First-principles data

With rev-vdW-DF2, we obtain for In2SeS in P-6m2 (remark: doubtful: the gap is so narrow that the bands may be inverted) a hole mass (harmonic mean over directions) of 0.109 m_e. Calculations on tetragonal TiSnPb<sub>2</sub>O<sub>6</sub> in P4/mmm, #123 (at a pressure of 9 GPa) with DFT-PBEsol yield a volume of 12 Å³ per atom. Calculations on a 2D slab of BiSnSbTe<sub>4</sub> (in-plane strain: +3%, biaxial) with DFT-PBEsol (remark: without LO-TO splitting) yield a highest zone-center phonon of 152 cm⁻¹. With DFT-r2SCAN, we obtain for SnSi3Ge4 in Pmm2 a lowest optical phonon at the zone centre (negative if imaginary) of 67.29 cm⁻¹. Calculations on cubic PbSi<sub>5</sub>N<sub>8</sub> in F-43m, #216 with DFT-PBEsol yield a density of 5.836 g/cm³, a mean distance to the nearest neighbour of 1.866 Å, a lattice constant a of 8.058 Å and a mean distance from the Pb site to its 4 nearest neighbours of 2.026 Å. With DFT-PBE, we obtain for AuAgHg2 in Pmm2 (-2.25% biaxial strain in the (001) plane, other dimensions held) (remark: doubtful: it includes the strain energy of another functional's geometry) an energy relative to the unstrained cell of 54.25 meV/atom. Calculations on triclinic Cd<sub>3</sub>Br<sub>4</sub>Cl<sub>2</sub> in P-1, #2 (-3.6% isotropic strain within the (100) plane) with PBE0@PBE yield a calculated smallest direct gap of 5.064 eV. With DFT-PBEsol, we obtain for monoclinic Li<sub>3</sub>Fe<sub>3</sub>Se<sub>4</sub> in Cm, #8 a volume of 18 Å³ per atom. Calculations on hexagonal Nb<sub>3</sub>HfN<sub>4</sub> in P-6m2, #187 (-1.5% isotropic strain within the (10-10) plane) with DFT-PBEsol yield a lattice constant c of 10.83 Å, a density of 10.24 g/cm³, a mean distance to the nearest neighbour of 2.173 Å, a shortest distance from Hf to its first shell of neighbours of 2.210 Å, a longest distance from Hf to its first shell of neighbours of 2.222 Å and a strain normal to the (10-10) plane of 0.923 %. Calculations on orthorhombic Ga<sub>2</sub>B<sub>2</sub>N<sub>3</sub>P in Pmm2, #25 with PBE+D3(BJ) yield a density of 4.399 g/cm³, a mean distance to the nearest neighbour of 1.747 Å, a lattice constant a of 2.658 Å, a lattice constant b of 2.881 Å, a lattice constant c of 11.54 Å and a mean distance from the P site to its 2 nearest neighbours of 2.057 Å. Calculations on CdMn3Se4 in P-3m1 (at 1.5 GPa) with DFT-PBEsol yield a magnetic moment of 0.6 μB per atom. Calculations on orthorhombic Co<sub>3</sub>RhRu<sub>4</sub> in Pmm2, #25 with SevenNet-l3i5 (machine-learned potential) yield a shear modulus (Hill average) of 73.71 GPa and a Young's modulus (Hill average) of 201.7 GPa. With DFT-HSE06, we obtain for Ge2SiN4 in Pm (+2% uniaxial strain along [010]) a calculated band gap of 4.5 eV. Calculations on VSiC2 in P63mc with DFT-PBE yield a volume of 11 Å³ per atom. Calculations on orthorhombic HfZr<sub>2</sub>SiO<sub>8</sub> in Cmmm, #65 (constrained to the Zr<sub>2</sub>TiSiO<sub>8</sub> lattice) with DFT-PBE yield a hole mass (harmonic mean over directions) of 2.162 m_e. Calculations on cubic AlCNi<sub>3</sub> in Pm-3m, #221 with DFT-PBE yield a density of 6.650 g/cm³, a mean distance to the nearest neighbour of 2.043 Å, a lattice constant a of 3.773 Å and a mean distance from the Al site to its 12 nearest neighbours of 2.668 Å. Calculations on TaMo3S5Te3 in Pm (-1.2% biaxial strain in the (001) plane) with optB88-vdW yield a density of states within about 0.4 eV of the Fermi level of 0.294 states/eV per atom. Calculations on tetragonal MnPt in P4/mmm, #123 with DFT-r2SCAN (remark: not the ground state) yield a magnetic moment of 2.2 μB per atom. Calculations on orthorhombic ordered W<sub>0.75</sub>Mo<sub>0.25</sub>Te<sub>2</sub> in Pmm2, #25 (+3% isotropic strain within the (010) plane) with GLLB-SC yield an electron effective mass of 0.54 electron masses. With SevenNet-l3i5 (machine-learned potential), we obtain for cubic Si<sub>3</sub>C<sub>5</sub> in P-43m, #215 (-2.25% biaxial (001) strain at constant perpendicular cell length) (remark: without LO-TO splitting) a highest zone-center phonon of 874 cm⁻¹. With DFT-PBE, we obtain for trigonal MoHfN<sub>2</sub> in P-3m1, #164 (+2% biaxial (11-20) strain at constant perpendicular cell length) (remark: doubtful) a mean Fermi velocity of 3.263 10⁵ m/s. Calculations on trigonal B<sub>3</sub>AlN<sub>3</sub>As in P3m1, #156 with PET-MAD-S 1.6 (machine-learned potential) (remark: without LO-TO splitting) yield a highest zone-center phonon of 1143 cm⁻¹. With DFT-PBEsol, we obtain for rhombohedral Y<sub>2</sub>NP in R-3m, #166 (+0.8% uniaxial strain parallel to [1-100]) a density of states within about 0.2 eV of the Fermi level of 0.133 states/eV per atom, an energy relative to the unstrained cell of 0.494 meV/atom and a uniaxial stress, positive in tension of 1.176 GPa. With DFT-PBEsol, we obtain for tetragonal Ge<sub>2</sub>TiSnO<sub>6</sub> in P4mm, #99 a hole mass (harmonic mean over directions) of 0.743 m_e. Calculations on monoclinic Al<sub>2</sub>B<sub>4</sub>N<sub>5</sub>P in Cm, #8 with DFT-PBE yield a calculated band gap of 1.0 eV. With DFT-PBE, we obtain for monoclinic VGaTe<sub>4</sub> in P2/m, #10 (-1.5% uniaxial strain parallel to [001]) a magnetic moment of 0.0 μB per atom. Experimentally, unstrained AuTe2I (Pmma) has a volume of 30.24 Å³/atom (diffraction). With DFT-PBEsol, we obtain for AuTe2I in Pmma (+1.2% biaxial strain in the (001) plane) a volume of 30 Å³ per atom. Calculations on monoclinic ordered Hg<sub>0.25</sub>Zn<sub>0.75</sub>S in Pm, #6 with DFT-PBEsol yield a shortest distance from Zn to its first shell of neighbours of 2.291 Å and a longest distance from Zn to its first shell of neighbours of 2.358 Å. With DFT-PBEsol, we obtain for niningerite (MgS) (at a pressure of 10 GPa) a calculated band gap of 2.9 eV. Calculations on monoclinic AlSc<sub>2</sub>LaN<sub>4</sub> in P2/m, #10 (constrained to the YSc<sub>2</sub>AlN<sub>4</sub> lattice) with r2SCAN0 yield a calculated smallest direct gap of 1.992 eV. With DFT-PBEsol, we obtain for tetragonal SbSe<sub>3</sub> in P4/mmm, #123 (strained +3.6% in shear between [001] and [100]) (remark: without LO-TO splitting) a highest zone-center phonon of 119 cm⁻¹. Calculations on tetragonal ordered Ti<sub>0.5</sub>Zr<sub>0.5</sub>N in P4/mmm, #123 with PBEsol+SOC yield a density of states within about 0.2 eV of the Fermi level of 0.420 states/eV per atom and a mean Fermi velocity of 7.296 10⁵ m/s.